DFT results

Q: What does r2SCAN give for Rb₃CuF₇ (#127)?
A: The 4p orbital population per Rb atom (occupied states) is 6.0, the barycentre of the filled part of the Rb 4p band referenced to the Fermi energy is -7.43 eV, the 3d orbital population per Cu atom (occupied states) is 8.5, the barycentre of the filled part of the Cu 3d band referenced to the Fermi energy is -4.48 eV, the 2p orbital population per F atom (occupied states) is 5.6 and the barycentre of the filled part of the F 2p band referenced to the Fermi energy is -2.10 eV.

Task: estimate the r2SCAN result for Ba₂Mn₃Bi₂O₂ (#139).
Answer: density of states at the Fermi energy 0.093 per eV per atom

Q: What does r2SCAN+rVV10 shifted to the HSE06 gap give for NaCu₂SbCl₆ (#148)?
A: The n(E ⊥ c) at 589 nm is 2.20 and the refractive index n in the crystallographic c direction at λ = 589 nm is 2.00.

Q: What does r2SCAN give for cerium hexaboride (#221)?
A: The V/N is 10 Å^3/atom.
As measured, CeB6 (Pm-3m) has a volume of 10.16 Å³/atom (338 K, diffraction).

Task: estimate the r2SCAN result for Y₂Ni₂Si₂C (#12).
Answer: Y 4d projected DOS at the Fermi level (states/eV per Y atom) 0.66, Ni 3d projected DOS at the Fermi level (states/eV per Ni atom) 0.71, Si 3p projected DOS at the Fermi level (states/eV per Si atom) 0.31 and C 2p projected DOS at the Fermi level (states/eV per C atom) 0.57

Task: estimate the r2SCAN+rVV10 result for Ta₂PdS₅ (#63).
Answer: 4d orbital population per Pd atom (occupied states) 8.9, barycentre of the filled part of the Pd 4d band referenced to the Fermi energy -3.65 eV, 5d orbital population per Ta atom (occupied states) 3.6, 3p orbital population per S atom (occupied states) 4.5 and barycentre of the filled part of the S 3p band referenced to the Fermi energy -3.69 eV

Task: estimate the r2SCAN+rVV10 result for Rb2PtI5 (Cmmm).
Answer: real part of the dielectric constant at a wavelength of 633 nm 6.5 and ε″(633 nm) 2.3

Q: What does r2SCAN give for Sc₂Ga (#194)?
A: The logarithmic derivative of the magnetic moment with respect to volume is 0.28 and the bulk modulus B is 77.0 GPa.

Q: What does r2SCAN give for Ni₂Cu₃Zn₃ (#189)?
A: The reflectance at 450 nm is 59 %, the reflectance at 550 nm is 53 %, the reflectance at 633 nm is 56 % and the reflectance at 650 nm is 60 %.

Q: What does r2SCAN give for Ru₂Rh₆Pt (#12)?
A: The unscreened intraband plasma energy is 6.51 eV, the minimum unscreened plasma energy over polarizations is 5.97 eV, the lowest plasmon energy is 9.16 eV, the plasmonic quality factor −ε1/ε2 at 633 nm is 0.97, the absorptance averaged over the solar spectrum in the opaque limit is 17 % and the visible light transmittance of a 10 nm film is 9 %.

Task: estimate the r2SCAN+rVV10 shifted to the HSE06 gap result for C9H8N2O2S (P21).
Answer: principal refractive index at 589 nm (axis inclined 20° to c) 1.82, RI at 589 nm (along b) 1.84 and principal refractive index at 589 nm (19° from a) 1.89

Task: estimate the r2SCAN result for YCoNiP₂ (#119).
Answer: EFG tensor eigenvalue Vzz for Y -1.38 ×10²¹ V/m², (Vxx − Vyy)/Vzz at the Y site 0.00, EFG tensor eigenvalue Vzz for Co -6.19 ×10²¹ V/m², (Vxx − Vyy)/Vzz at the Co site 0.00, magnitude of CQ(Co) 62.8 MHz and Co NQR frequency ν_NQR (highest line) 13.5 MHz